Formula	Space group	Case	Method	Remark	Electron affinity [eV]	measured
AlN	Fm-3m, #225	(001) slab, 22.2 Å film	PBE+D4	-	1.24	AlN (wurtzite, P63mc): electron affinity 1.9 eV (298 K)
Al2NP	P3m1, #156	(11-20) slab, 6.9 Å film	r²SCAN	-	3.50	-
S2W	P63/mmc, #194	two-dimensional structure, 2 layers	r2SCAN+rVV10	-	3.95	S2W (R3m): electron affinity 3.62 eV (film, 1 layer, inverse photoemission with UPS)
Pb3SSeTe	P3m1	(11-20) surface, 8.9 Å film	r²SCAN	-	3.52	-
In2SeTe	-	P-on-Te substitution in a sheet, 25% P	HSEsol	doubtful	5.29	-
O5Ta2	Cmmm, #65	(010) slab, 6.5 Å film	PBE	-	3.85	O5Ta2 (phase not stated): electron affinity 3.3 eV
GeSeSnTe	Pmc21, #26	two-dimensional structure, 3 layers	HSE06@PBE	doubtful	3.43	-
HfTiSe4	Pc	(010) surface, 19.4 Å film	HSEsol	-	5.33	-
HfS2Se2Zr	Cm, #8	two-dimensional structure, 2 layers	PBE+D3(BJ)	-	5.20	-
La2Na2OSb2	Imm2, #44	(100) slab, 9.4 Å film	PBE	-	2.75	-
GaAlPAs	P3m1	(11-20) surface, 3.9 Å film	LDA	-	3.89	-
rutile O2Ti	-	(001) slab, 5.8 Å film	HSE06	-	3.45	O2Ti (rutile, P42/mnm): electron affinity 4 eV
ullmannite-type PdSSb	P213, #198	(001) slab, 12.5 Å film	r²SCAN	-	4.90	-
AsCd2Cl	P3m1, #156	(11-20) slab, 6.6 Å film	r²SCAN	-	4.13	-
rock salt HK	-	(110) slab, 4.0 Å film	HSE06	-	0.84	-
SnSO4	-	sheet	PBE	-	3.26	-
Al3As4Ga	Cm, #8	(010) slab, 8.0 Å film	LDA	-	4.09	-
BN	-	two-dimensional structure	PBE+D3(BJ)	-	1.23	-
Ga3In3Se4Te2	Cm, #8	two-dimensional structure, 2 layers	PBE+D3(BJ)	doubtful	4.16	-
Bi2Te3	R-3m, #166	two-dimensional structure, 2 layers	HSE06	-	4.35	Bi2Te3 (R-3m): electron affinity 5.2 eV
wurtzite InN	P63mc	(11-20) surface, 3.5 Å film	PW91	-	4.30	InN (P63mc): electron affinity 5.7 eV
Al2SiO5	Cmcm	(001) surface, 13.6 Å film	PBEsol	-	2.96	-
OSeZr	P4/nmm, #129	(100) slab, 7.3 Å film	PBE	-	3.90	-
LaOSbZn	P4/nmm, #129	(100) slab, 4.2 Å film	PBEsol	-	3.04	-